Computed values

Measurements on TiAl (tetragonal P4/mmm) find a = 2.831, c = 4.067 Å (phase in multiphase Ta-doped Ti-Al alloy, XRD Rietveld refinement). According to r2SCAN, gamma-TiAl (P4/mmm) has a lattice parameter along the a axis of 2.816 Å and a length of lattice vector c of 4.055 Å.
According to MACE-MPA-0 (machine-learned potential), SiC3 (P-4m2) has a V/N of 8.2 Å³/atom.
As measured, CoSi2 (Fm-3m) has a work function of 4.62 eV (polycrystal). According to PBE, the (111) surface of fluorite-type CoSi2 (Fm-3m) (15.5 Å film) has a work function φ of 5.09 eV.
At the LDA level, substitutional gallium on the aluminum site (GaAl) (next to 8 Al and 4 W) in W2CoAl5 (P4/mmm) (sublattice concentration 1/20) (remark: doubtful: it includes the strain energy of another functional's geometry) shows a substitution energy of 0.25 eV.
At the PBE level, MgSnN2 (P3m1) shows a V/N of 14.5 Å³/atom.
According to PBE, Na2CuO2 (Immm) has an electronic DOS in a window of about ±0.2 eV centered on the Fermi energy of 0.153 states/eV per atom, a spin polarisation of the electronic states near the Fermi level of -1.95 % and a largest atomic spin magnetic moment of 0.494 μB.
At the r2SCAN level, FeCo2Pd3 (Cm) shows a computed band gap of 0.00 eV.
At the PBEsol level, a neutral carbon vacancy defect (VC) (next to 2 Ge and 1 Sn) in a sheet of ordered Sn0.5Ge0.5C (supercell of 32 atoms) shows an electron affinity (EA) of 4.00 eV.
According to HSE06, an ultrathin sheet of ordered Mo0.5W0.5Te2 (remark: doubtful: the step to a band edge, which was taken from another method's bands, may not hold here) has an ionization energy of 5.11 eV.
In experiments on CrSBr (Pmmn), the ordered moment is 3.09 μB (orthorhombic FeOCl-type, for Cr, 1.8 K, neutron powder diffraction). At the r2SCAN level, CrSBr (Pmmn) shows a largest atomic spin magnetic moment of 2.782 μB.
At the PBEsol level, Ba2TiNbS6 (P-3m1) shows a lattice parameter along the a axis of 6.725 Å, a length of lattice vector c of 5.680 Å, a crystallographic density Dx of 4.537 g/cm^3, an average distance from each atom to its closest neighbor of 2.618 Å and a minimum interatomic distance of 2.429 Å.
According to LDA, the (1 0 0) Te surface (Cmmm) (slab thickness = 4.5 Å) (remark: doubtful) has an electronic DOS in a window of about ±0.2 eV centered on the Fermi energy of 0.947 states/eV per atom.
According to PBEsol, a neutral nickel vacancy defect (VNi) in L10 NiPt (P4/mmm) (supercell of 32 atoms) has an electronic DOS in a window of about ±0.4 eV centered on the Fermi energy of 1.421 states/eV per atom, a spin polarisation of the electronic states near the Fermi level of -37.58 % and a largest atomic spin magnetic moment of 0.856 μB.
At the PET-MAD-S 1.6 (machine-learned potential) level, a neutral Si vacancy (3-fold site) in FePtSi4 (R-3m) (24-atom cell, from the pure elements) shows an E_f of 1.99 eV.
According to rVV10, a sheet of In4TeSe2S (Cm) (2 layers) (remark: doubtful) has an ionization energy of 5.41 eV.
According to r2SCAN, the (0 1 0) ordered Zr0.5Ti0.5Si surface (P2_1/m) (slab thickness = 7.4 Å) (remark: doubtful: it includes the strain energy of another functional's geometry) has a specific surface energy of 1.89 J m⁻².
According to PBE, S substituting for N (next to 4 Ge) in SnGe5N8 (R-3m) (1 in 16) has a substitution energy of 1.24 eV.
Measurements on TiO2 (phase not stated) find an electron affinity of 3.9 eV. At the PBEsol level, the (10-11) TiO2 surface (P3_121) (slab thickness = 7.8 Å) shows an electron affinity (EA) of 4.46 eV.
According to rev-vdW-DF2, substitutional iodine on the sulfur site (IS) (site 1 of 2) in Sn3S2Se4 (Cm) (sublattice concentration 1/6) has a substitution energy of -0.10 eV.
According to PBEsol, substitutional copper on the cobalt site (CuCo) (next to 4 Co, 4 Ni and 4 Pt) in FeCo3PtNi3 (P-4m2) (sublattice concentration 1/12) has a substitution energy of 0.13 eV.
At the PBE level, the (0 0 1) NiCu2 surface (I4/mmm) (slab thickness = 5.3 Å) shows a work function φ of 4.65 eV.
According to PBE+D3(BJ), an ultrathin sheet of PtS2 (P-3m1) (2-layer slab) has an electron affinity (EA) of 4.78 eV.
According to PBE+D3, Rb4HCl3 (P4/mmm) has a hole conductivity effective mass (directional harmonic mean) of 1.931 m_e.
Experimentally, undoped NaSbO3 (ilmenite, R-3) has a band gap of 3.6 eV. At the SCAN level, a neutral sodium vacancy defect (VNa) in ilmenite NaSbO3 (supercell of 40 atoms) shows a computed widest gap in the density of states around EF of 3.242 eV and a computed energy gap between occupied and unoccupied states of 0.000 eV.